{"formula": "SrY₂O₄", "sg": "Cmcm", "xc": "r2SCAN", "cell volume per atom [A^3/atom]": 14.9, "measured": "SrY2O4 (Pnma): volume 14.58 Å³/atom (diffraction)"}